Calculated properties

| compound | space group | system | method | remark | atomic volume [Å³/atom] | expt. |
|---|---|---|---|---|---|---|
| Y2O3 | R3m | - | PET-OMat-S+D3(BJ) (machine-learned potential) | - | 15.1 | Y2O3 (Ia-3): volume = 14.91 Å³/atom (diffraction) |
| HfSiO<sub>4</sub> | #164 | - | MACE-MPA-0 (machine-learned potential) | - | 22.9 | HfSiO4 (I41/amd): volume = 10.73 Å³/atom (diffraction) |
| TaV<sub>2</sub>NbSi<sub>4</sub> | #47 | at 4 GPa | PET-OMat-S (machine-learned potential) | - | 14.1 | - |
| Hf6ZrC7 | R-3m | - | DFT-r2SCAN | - | 12.5 | - |
| HfTaC | #156 | - | DFT-r2SCAN | - | 14.9 | - |
| HgZnSSe | #156 | - | DFT-PBEsol | - | 23.8 | - |
| Ga3AlO6 | Cm | +1% uniaxial strain along [010] | GFN1-xTB (tight binding) | - | 11.1 | - |
| FeI3O9 | P63 | +0.8% uniaxial strain along [0001] | SevenNet-0 (machine-learned potential) | not the ground state | 15.8 | - |
| Cu3TaAs2I2 | Cmm2 | -1.5% biaxial strain in the (010) plane | PET-MAD-S 1.6 (machine-learned potential) | - | 24.9 | - |
| GdWVO6 | P-31c | - | PBE+U | - | 13.2 | - |
| VSe | #63 | (001) biaxial strain, ε = +2% | DFT-PBEsol | - | 17.0 | unstrained VSe (P63/mmc): volume = 16.59 Å³/atom (diffraction) |
| V<sub>2</sub>S<sub>3</sub>Se | #187 | - | PBE+D3(BJ) | - | 17.1 | - |
| D022 TiAl3 | I4/mmm | +1.5% biaxial strain in the (001) plane | MACE-MPA-0 (machine-learned potential) | - | 15.9 | - |
| LaPd<sub>5</sub> | #191 | - | SevenNet-0 (machine-learned potential) | - | 18.9 | volume = 17.97 Å³/atom (diffraction) |
| HfTaC2 | P4/mmm | at 20 GPa | PET-OMAD-S (machine-learned potential) | - | 10.8 | - |
| antiperovskite Mn<sub>3</sub>PdN | #221 | AFM, alternating (111) planes | DFT-PBEsol | - | 11.0 | Mn3PdN (Pm-3m): volume = 12.60 Å³/atom (diffraction) |
| RuCu3 | R-3m | - | DFT-PBE | - | 12.6 | - |
| Cd4S3Te | P3m1 | - | Stillinger-Weber (force field) | - | 26.9 | - |
| RuO4 | C2/c | at 4 GPa | r2SCAN+D3(BJ) | - | 12.6 | - |
| MgCoO2 | Pmmm | -2% biaxial strain in the (100) plane | PET-OMat-S (machine-learned potential) | - | 9.5 | - |
| CsCl-type CaPd | Pm-3m | - | DFT-PBE | - | 22.1 | - |
| Al<sub>2</sub>O<sub>3</sub> | #160 | at 7.5 GPa | PET-OMAD-S (machine-learned potential) | - | 8.8 | Al2O3 (R-3c) at ambient pressure: volume = 8.49 Å³/atom (298 K, diffraction) |
| HfTiO<sub>4</sub> | #7 | - | DFT-PBE | - | 11.0 | - |
| cubic perovskite BaTiO<sub>3</sub> | - | (001) biaxial strain, ε = +3% | DFT-PBE | - | 13.5 | unstrained BaTiO3 (Pm-3m): volume = 12.86 Å³/atom (diffraction) |
| Ta<sub>2</sub>WMo<sub>2</sub> | #69 | (001) biaxial strain, ε = +1.5% | PET-OMat-S (machine-learned potential) | - | 17.0 | - |
| rutile GeO<sub>2</sub> | #136 | at 12 GPa | DFT-PBEsol | - | 9.0 | GeO2 (P42/mnm) at ambient pressure: volume = 9.26 Å³/atom (diffraction) |
| Ni<sub>3</sub>PdSi<sub>4</sub> | #6 | - | GFN1-xTB (tight binding) | doubtful: it relaxed to a cell whose proportions differ from the given one's by over 8% | 14.4 | - |
| TeCl2 | P42/mnm | - | rev-vdW-DF2 | - | 37.9 | - |
| KLiBi2O6 | R32 | at 6 GPa | DFT-PBEsol | - | 12.9 | - |
| ZrPtGe | #216 | - | DFT-r2SCAN | - | 19.6 | ZrPtGe (Pnma): volume = 16.91 Å³/atom (295 K, diffraction) |
| NaP<sub>2</sub>BiSe<sub>6</sub> | #4 | (001) biaxial strain, ε = -0.5% | MACE-MPA-0 (machine-learned potential) | - | 27.1 | - |
| Mg<sub>2</sub>PI | #160 | - | PBE+D3(BJ) | - | 29.0 | - |